{"compound": "InB2As3", "space_group": "P-3m1", "method": "PBE+D3(BJ)", "theoretical density [g/cm3]": 5.781, "average nearest-neighbour interatomic distance [Å]": 2.133, "cell length a [Å]": 3.375, "c [Å]": 21.03, "mean first-shell distance at the In site [Å]": 2.448}
{"compound": "ordered Sc0.625Al0.375N", "space_group": "P2/m", "system": "Pm-ordered, unlike-pair fraction 46%", "method": "DFT-PBE", "theoretical density [g/cm3]": 4.163, "average nearest-neighbour interatomic distance [Å]": 2.151, "cell length a [Å]": 5.344, "cell length b [Å]": 3.090, "c [Å]": 10.23, "interaxial angle β in the conventional cell [degrees]": 99.50}
{"compound": "GeBi2S2Te2", "space_group": "I-4m2", "method": "DFT-PBE", "theoretical density [g/cm3]": 6.716, "average nearest-neighbour interatomic distance [Å]": 2.858, "cell length a [Å]": 6.007, "c [Å]": 11.10, "average of the 6 shortest interatomic distances from the Ge site [Å]": 2.918}
{"compound": "hcp Au", "space_group": "P63/mmc", "expt.": "a = 2.9, c = 4.88 Å (diffraction); Au (native gold, Fm-3m): density 19.3 g/cm³", "method": "DFT-PBEsol", "theoretical density [g/cm3]": 19.23, "average nearest-neighbour interatomic distance [Å]": 2.859, "cell length a [Å]": 2.859, "c [Å]": 4.804, "average of the 12 shortest interatomic distances from the Au site [Å]": 2.887}